Q: What does DFT (r2SCAN) give for orthorhombic VRh in No. 65?
A: The average volume per atom is 13.4 A^3/atom.
Measurements on VRh (P4/mmm) find a volume of 13.58 Å³/atom (diffraction).